Calculated properties

vdW-DF3-opt1 predicts that AgCd5Pd2 in #65 has a density of states within about 0.2 eV of the Fermi level of 0.319 states/eV per atom.
LDA gives Si2Sn in #119 (at p = 2 GPa) a volume of 23.6 Å³/atom.
HSE06 gives CuYGe in P63mc a density of states within about 0.2 eV of the Fermi level of 0.126 states/eV per atom, a shear modulus (Hill average) of 56.34 GPa, a Young's modulus (Hill average) of 138.7 GPa, an elastic constant C11 of 198.8 GPa, an elastic constant C12 of 56.50 GPa and an elastic constant C13 of 63.51 GPa.
PET-OMat-S (machine-learned potential) predicts that Mg3PtSi2Y3 in #189 has a bulk modulus of 77 GPa.
PBEsol gives SrPdH6 in R-3m a lowest optical phonon at the zone centre (negative if imaginary) of 92.41 cm⁻¹, a mean electronic relative permittivity of 5.939, a long-wavelength refractive index (mean over directions) of 2.437 and a birefringence (extraordinary less ordinary index) of 0.082.
rVV10 gives AlISe in #12 a lowest optical phonon at the zone centre (negative if imaginary) of 31.69 cm⁻¹.
LDA predicts that HfO9Pb3Ti2 in #99 (remark: doubtful: it includes the strain energy of another functional's geometry) has a formation energy of -2.73 eV/atom.
HSE06 predicts that Mg4PdSn in #97 (fixed Mg4PdAl cell) has a density of states within about 0.2 eV of the Fermi level of 0.347 states/eV per atom.
OFR2 predicts that TaTe in #187 has a calculated band gap of 0.00 eV.
r2SCAN gives As2Ca in #11 (remark: doubtful: differences from other cells or methods may come from unequal k-meshes, smearings or other settings) a lowest optical phonon at the zone centre (negative if imaginary) of 74.18 cm⁻¹.
PBEsol predicts that HfSi2C3 in Pmm2 (remark: doubtful: the gap is so narrow that the bands may be inverted) has a hole mass (harmonic mean over directions) of 1.275 m_e.
EAM (force field) predicts that TaAu5 in C2/m (-1.5% biaxial strain in the (001) plane) (remark: doubtful: it relaxed to a cell whose proportions differ from the given one's by over 8%) has a lowest optical phonon at the zone centre (negative if imaginary) of 30.66 cm⁻¹.
DD-RSH-CAM gives gamma-NOTa a calculated band gap of 3.87 eV. Experimentally, it has a band gap of 2.03 eV (powder, optical).
PBEsol+SOC predicts that Hf3MnP4 in #156 has a density of states within about 0.2 eV of the Fermi level of 0.419 states/eV per atom.
HSE12s gives Ag2CuSnS4 in I-4 a calculated band gap of 0.00 eV.
PBEsol predicts that CaMg5P4 in #164 has a lowest optical phonon at the zone centre (negative if imaginary) of 90.35 cm⁻¹, a mean electronic relative permittivity of 8.753, a long-wavelength refractive index (mean over directions) of 2.959 and a birefringence (extraordinary less ordinary index) of 0.114.